Calculated properties

1. monoclinic SrCa2PbTe4 [P2/m]: HSE06 hybrid DFT computed maximum gap around the Fermi energy 2.697 eV, computed ε(lowest unoccupied) − ε(highest occupied) 2.697 eV
2. tetragonal tin monosulfide (SnS) [P4/m]: HSE12+SOC computed maximum gap around the Fermi energy 0.946 eV, computed ε(lowest unoccupied) − ε(highest occupied) 0.946 eV [lab value: SnS (orthorhombic, Pnma): band gap 1.08 eV]
3. wurtzite-derived Mg2PN3, point defect Mn(P), substituted fraction x = 1/6: DD-RSH-CAM computed maximum gap around the Fermi energy 3.135 eV, computed ε(lowest unoccupied) − ε(highest occupied) 3.135 eV, total magnetization of the cell 2 μB, maximum spin magnetic moment on a single atom 2.789 μB [lab value: undoped Mg2PN3 (Cmc21): band gap 5.3 eV (powder, N K-edge X-ray emission and absorption spectroscopy)]
4. ScIn2N3 [P-3m1]: HSE06 hybrid DFT computed maximum gap around the Fermi energy 2.259 eV, computed ε(lowest unoccupied) − ε(highest occupied) 2.259 eV
5. monoclinic Al6NP4As [Pm], neutral point defect P(As), 48-atom host supercell: M08-SO computed maximum gap around the Fermi energy 3.199 eV, computed ε(lowest unoccupied) − ε(highest occupied) 3.199 eV
6. hexagonal BaPdTe [P63/mmc], point defect Y(Ba), substituted fraction x = 1/8: HSE06 hybrid DFT computed maximum gap around the Fermi energy 0.348 eV, computed ε(lowest unoccupied) − ε(highest occupied) 0.000 eV
7. cubic magnesium nitride (Mg3N2) [Ia-3], point defect F(N) (site 1 of 2), substituted fraction x = 1/16: RS-DDH computed maximum gap around the Fermi energy 1.886 eV, computed ε(lowest unoccupied) − ε(highest occupied) 1.886 eV [lab value: undoped Mg3N2 (Ia-3): band gap 2.8 eV]
8. monoclinic HfGeSiN4 [Cm], point defect Sn(Hf) (6-fold site), substituted fraction x = 1/4: rev-vdW-DF2 computed maximum gap around the Fermi energy 1.809 eV, computed ε(lowest unoccupied) − ε(highest occupied) 1.809 eV
9. monoclinic Ca4Hf4O11 [Pm]: HSE06 hybrid DFT computed maximum gap around the Fermi energy 3.291 eV, computed ε(lowest unoccupied) − ε(highest occupied) 1.521 eV
10. chalcopyrite CuInS2 [I-42d], Ga substituting for Cu, 1 in 8: HSE06 hybrid DFT computed maximum gap around the Fermi energy 0.794 eV, computed ε(lowest unoccupied) − ε(highest occupied) 0.000 eV [lab value: undoped CuInS2 (chalcopyrite, I-42d): band gap 1.53 eV (single crystal, 300 K, spectroscopic ellipsometry)]
11. tetragonal magnesium acetylide (MgC2) [P42/mnm], point defect Hf(Mg), substituted fraction x = 1/16: evGW0@r²SCAN computed maximum gap around the Fermi energy 2.548 eV, computed ε(lowest unoccupied) − ε(highest occupied) 1.548 eV
12. KNiRhCl6 [P312], neutral Cl interstitial, 27-atom cell: HSE06 hybrid DFT computed maximum gap around the Fermi energy 2.074 eV, computed ε(lowest unoccupied) − ε(highest occupied) 1.231 eV, total magnetization of the cell 7 μB, maximum spin magnetic moment on a single atom 1.662 μB
13. rhombohedral SrAsH [R3m], neutral point defect V(H), 48-atom host supercell: MGGAC (remark: doubtful: the moment doesn't fit the electron count, so bands are partly filled on this k-mesh) computed maximum gap around the Fermi energy 1.351 eV, computed ε(lowest unoccupied) − ε(highest occupied) 0.000 eV
14. trigonal Na3InCl6, point defect Br(Cl), substituted fraction x = 1/24: HSE06 hybrid DFT computed maximum gap around the Fermi energy 4.942 eV, computed ε(lowest unoccupied) − ε(highest occupied) 4.942 eV
15. alpha-sodium metavanadate: HSE06 hybrid DFT computed maximum gap around the Fermi energy 5.018 eV, computed ε(lowest unoccupied) − ε(highest occupied) 5.018 eV [lab value: band gap 3.1 eV (powder, 295 K, diffuse reflectance)]
16. orthorhombic germanium disulfide (GeS2) [Fdd2]: DD-RSH-CAM computed maximum gap around the Fermi energy 4.511 eV, computed ε(lowest unoccupied) − ε(highest occupied) 4.511 eV [lab value: GeS2 (phase not stated): band gap 3.4 eV]